First-principles data

Crystal & Space group & Case & Functional & Remark & Top optical phonon [cm-1] & expt. \\
\hline
wurtzite indium antimonide & P6₃mc, No. 186 & - & DFT (LDA) & without LO-TO splitting & 182 & InSb (zincblende, F-43m): highest zone-centre phonon = 179.6 cm⁻¹ (300 K, polarized micro-Raman) \\
lead zirconate (PbZrO₃) & Amm2, No. 38 & (100)-plane biaxial strain: +1.5% & DFT-PBEsol & without LO-TO splitting & 551 & - \\
2H-tin disulfide & - & - & vdW-DF-cx & without LO-TO splitting & 328 & highest zone-centre phonon = 339 cm⁻¹ (single crystal, room-temperature far-infrared reflectivity) \\
ZrHfN2 & P4/mmm & - & DFT-PBE & without LO-TO splitting & 495 & - \\
C & - & sheet, +1.2% biaxial strain in its plane & GFN1-xTB (tight binding) & without LO-TO splitting & 1429 & - \\
CsCl-type LaZn & - & (111)-plane biaxial strain: -2% & DFT (LDA) & without LO-TO splitting & 131 & - \\
cubic vacancy-ordered double perovskite rubidium hexaiodotellurate & - & - & PET-OMat-S (machine-learned potential) & without LO-TO splitting & 154 & - \\
ScTaNO & P-6m2, No. 187 & - & MACE-MPA-0 (machine-learned potential) & without LO-TO splitting & 540 & - \\
Ge₁₁Si & P3m1, No. 156 & - & SevenNet-0 (machine-learned potential) & without LO-TO splitting & 310 & - \\
sodium hexachlorotitanate (Na₂TiCl₆) & Fm-3m, No. 225 & - & PET-MAD-S 1.6 (machine-learned potential) & without LO-TO splitting & 344 & - \\
rocksalt strontium telluride & Fm-3m, No. 225 & - & DFT-PBE & without LO-TO splitting & 111 & - \\
KFe₂BiAs & I4mm, No. 107 & - & MACE-MPA-0 (machine-learned potential) & without LO-TO splitting & 230 & - \\
spinel hafnium(IV) nitride & - & - & DFT-r2SCAN & without LO-TO splitting & 818 & - \\
Ba₄Zr₃SnO₁₂ & P4/mmm, No. 123 & ε_biax = +2% in the (001) plane, all other strains zero & rigid-ion Morse (force field) & without LO-TO splitting & 807 & - \\
wurtzite indium phosphide & - & - & revPBE & without LO-TO splitting & 308 & InP (zinc blende (B3), F-43m): highest zone-centre phonon = 306.9 cm⁻¹ (confocal micro-Raman) \\
wurtzite magnesium telluride & - & P = 6 GPa & DFT-PBE & without LO-TO splitting & 299 & - \\
SiCO₄ & Cmmm, No. 65 & - & PBE+D3(BJ) & without LO-TO splitting & 994 & - \\
HfZrB2 & P4/mmm & - & SevenNet-0 (machine-learned potential) & without LO-TO splitting & 598 & - \\
BaCd₂P₂ & P-3m1, No. 164 & (11-20)-plane biaxial strain: -0.5% & DFT-PBE & without LO-TO splitting & 247 & unstrained BaCd2P2 (P-3m1): highest zone-centre phonon = 262 cm⁻¹ (powder, Raman) \\
Al₃As₂Sb & P3m1, No. 156 & - & DFT-PBEsol & without LO-TO splitting & 367 & - \\
ordered HgS₀.₅Te₀.₅ & P3m1, No. 156 & - & DFT-PBEsol & without LO-TO splitting & 237 & - \\
ordered PbHf₀.₅Ti₀.₅O₃ & I4/m, No. 87 & - & MACE-MPA-0 (machine-learned potential) & without LO-TO splitting & 763 & - \\
Ba2ZrPbO6 & Fm-3m & - & MACE-MPA-0 (machine-learned potential) & without LO-TO splitting & 712 & - \\
PtNiSi & F-43m, No. 216 & - & MACE-MPA-0 (machine-learned potential) & without LO-TO splitting & 241 & - \\
vanadium disulfide (VS₂) & - & two-dimensional (2D) nanosheet, uniaxial strain of +3% in the sheet plane, transverse to the shortest primitive vector, no Poisson relaxation & SevenNet-0 (machine-learned potential) & without LO-TO splitting & 337 & - \\
antifluorite Mg2Sn & Fm-3m & - & MS2 & without LO-TO splitting & 214 & highest zone-centre phonon = 221 cm⁻¹ (antifluorite, ceramic, 300 K, Raman spectroscopy) \\
WTe2 & - & sheet & PET-OMat-S+D3(BJ) (machine-learned potential) & without LO-TO splitting & 247 & - \\
ordered ZnS₀.₂₅Se₀.₅Te₀.₂₅ & Pm, No. 6 & - & DFT-PBEsol & without LO-TO splitting & 302 & - \\
Ge₂SbVO₆ & Amm2, No. 38 & - & DFT-PBE & without LO-TO splitting & 871 & - \\
CdZn₂Te₃ & I-4m2, No. 119 & - & DFT-PBE & without LO-TO splitting & 175 & - \\
ordered Sn₀.₇₅Ge₀.₂₅ & P-4m2, No. 115 & - & PW91 & without LO-TO splitting & 197 & - \\
ordered Cd₀.₅Zn₀.₅Te & R3m, No. 160 & - & PET-OMAD-S (machine-learned potential) & without LO-TO splitting & 178 & - \\